Computed values

Ca₃RhIn₂ [C2/c] / r²SCAN / volume per atom 27 Å³/atom
Ba2Zn4InGe3 [P-4m2] / r²SCAN / volume per atom 22 Å³/atom
Sc6Ir5Pd [Cmmm] / r²SCAN / volume per atom 17 Å³/atom
Bi₂ScO₄Cl [P4/mmm] / r²SCAN / volume per atom 16 Å³/atom
KBa₂AcS₄ [P2/m] / r2SCAN+rVV10 / volume per atom 31 Å³/atom
Ag4BiF10 [I4/m] / r²SCAN / volume per atom 14 Å³/atom
TlGeVTe3 [P21/m] / r2SCAN+rVV10 / volume per atom 29 Å³/atom
YSiBr [P-3m1] / r2SCAN+rVV10 / volume per atom 25 Å³/atom
Rb₃La₃NpS₈ [R-3m] / r2SCAN+rVV10 / volume per atom 32 Å³/atom
C₁₆H₁₀HgN₄O₂ [P-1] / r2SCAN+rVV10 / volume per atom 10 Å³/atom [expt.: volume = 10.44 Å³/atom (85 K, diffraction)]
AcSiI [P-3m1] / r2SCAN+rVV10 / volume per atom 33 Å³/atom
MnZr2TiS6 [R3] / r²SCAN / volume per atom 20 Å³/atom
ScMgNi [Cmcm] / r²SCAN / volume per atom 19 Å³/atom
C₁₆H₁₁CdIN₂O [P-1] / r2SCAN+rVV10 / volume per atom 11 Å³/atom
Y₃Co₂In₃ [C2/m] / r²SCAN / volume per atom 23 Å³/atom
CaZrPd₆ [P4/mmm] / r²SCAN / volume per atom 17 Å³/atom
Eu₃Rh [Pnma] / r²SCAN / volume per atom 31 Å³/atom
La₂Ta₂O₇F₂ [C2/m] / r²SCAN / volume per atom 14 Å³/atom
PdPt₂B [Cmcm] / r²SCAN / volume per atom 13 Å³/atom
ScTi₂Pd₉ [P4/mmm] / r²SCAN / volume per atom 15 Å³/atom
cubic Pu₂O₃ / r²SCAN / volume per atom 17 Å³/atom [expt.: Pu2O3 (P-3m1): volume = 15.10 Å³/atom (diffraction)]
C12H9ClN4OS [P-1] / r2SCAN+rVV10 / volume per atom 10 Å³/atom
CaZnP₂O₇ [P2₁/c] / r²SCAN / volume per atom 12 Å³/atom
K3Li2CuF9 [P-3m1] / r²SCAN / volume per atom 12 Å³/atom
Y3Ni2IrIn3 [P-62m] / r²SCAN / volume per atom 21 Å³/atom
CaMgPd₂ [P4/mmm] / r²SCAN / volume per atom 18 Å³/atom
C14 W₂Co₃Si / r²SCAN / volume per atom 12 Å³/atom
Ba2CaCu2 [P4/mbm] / r²SCAN / volume per atom 34 Å³/atom
HoPSe₄ [P-1] / r2SCAN+rVV10 / volume per atom 27 Å³/atom
BaY₂AgAu₂In₃ [Amm2] / r²SCAN / volume per atom 25 Å³/atom
BaSr3Pd8 [R3m] / r²SCAN / volume per atom 21 Å³/atom
BaCe₃S₆ [P2₁/m] / r2SCAN+rVV10 / volume per atom 27 Å³/atom